Computed values

With r2SCAN meta-GGA, we obtain for tetragonal TaSbO₅ [I4mm, #107] (pressure: 1.5 GPa) a computed Eg of 2.4 eV.
With rVV10, we obtain for Sn [Immm] a computed Eg of 0.0 eV. As measured, Sn (Fd-3m) has a band gap of 0 eV (at an unstated temperature).